With PBEsol, we obtain for MgHg3ZnTe5 in Imm2 (-0.75% isotropic strain within the (100) plane) a unit-cell parameter a of 4.574 Å, a unit-cell parameter b of 4.510 Å, a cell parameter along the c axis of 31.68 Å, a calculated density of 6.756 g/cm³, an average nearest-neighbor distance ⟨dNN⟩ of 2.750 Å and a shortest Zn–X distance (X in the first shell) of 2.655 Å.
With PET-OMat-S (machine-learned potential), we obtain for Ca6N2SbAs in Fm-3m (+2.4% biaxial strain in the (110) plane) an atomic volume of 23.3 Å³ per atom.
With PBEsol, we obtain for Tl2InScF6 in Fm-3m a formation energy from the elements of -2.56 eV/atom.
Calculations on Ag2CuSn in P3m1 with r2SCAN yield a formation energy from the elements of 0.22 eV/atom.
Calculations on Li2Ba2Mg2O5 in P-3m1 with rigid-ion Morse (force field) yield a lowest ω_opt(Γ) (< 0 if imaginary) of 71.69 cm-1.
With LDA, we obtain for CrI2 in P21 (under uniaxial strain of -1% in the [100] direction) a net magnetic moment μ of 0.00 μ_B/atom.
With WC, we obtain for SrFeO2 in P4/mmm (+2.4% biaxial strain in the (001) plane, other dimensions held) a DOS near EF (about ±0.2 eV) of 0.496 states/eV per atom, an average electron speed at the Fermi level of 3.227 10⁵ m/s, a spin polarisation in the vicinity of the Fermi level of -68.87 %, a maximum local spin moment of 2.806 μB, a strain-induced change in total energy of 14.56 meV per atom and an average in-plane stress (tensile positive) of 6.759 GPa. When SrFeO2 (P4/mmm) is measured, the ordered moment is 3.6 μB (for Fe, at 10 K, by neutron diffraction, on a powder).
Calculations on Ba2ZrTiO6 in P4/mmm (under uniaxial strain of -1% in the [001] direction) with PBE yield an atomic volume of 14.0 Å³ per atom.
With HSE06, we obtain for Pb2TiSnO6 in P4mm a calculated band-gap energy of 2.92 eV.
Calculations on wurtzite AlN in P63mc (-2.4% uniaxial strain along [11-20], other dimensions held) with PBE+D3(BJ) yield a direction-averaged hole mass mh (harmonic mean) of 0.700 m0, a strain-induced change in total energy of 7.155 meV per atom and a uniaxial stress σ (positive in tension) of -9.389 GPa.
Calculations on GaAlCO in P3m1 (under 10 GPa) with LDA (remark: doubtful: the average over energy may be far from the value at the Fermi level itself, and can even change the other way) yield a DOS near EF (about ±0.2 eV) of 0.116 states/eV per atom.
Calculations on HfTaAlC in P-3m1 with PET-MAD-S 1.6 (machine-learned potential) yield a lowest ω_opt(Γ) (< 0 if imaginary) of 61.64 cm-1.
With SevenNet-l3i5 (machine-learned potential), we obtain for Sn2PbSi in R3m an atomic volume of 34.3 Å³ per atom.
With r2SCAN, we obtain for WSi2 in Fm-3m a DOS near EF (about ±0.2 eV) of 0.708 states/eV per atom, an average electron speed at the Fermi level of 5.350 10⁵ m/s and a structural energy difference relative to the P6222 form of 825.9 meV per atom.
With PBE, we obtain for Mo2Ag2Cu in I4mm a lowest ω_opt(Γ) (< 0 if imaginary) of 76.23 cm-1.
Calculations on TaPtS2Se2 in P-3m1 (-1% isotropic strain within the (0001) plane) with PBE+D3(BJ) yield a unit-cell parameter a of 3.476 Å, a cell parameter along the c axis of 11.16 Å, a calculated density of 8.508 g/cm³, an average nearest-neighbor distance ⟨dNN⟩ of 2.486 Å, a shortest Pt–X distance (X in the first shell) of 2.374 Å and a distance from platinum to the furthest atom in its first coordination sphere of 2.374 Å.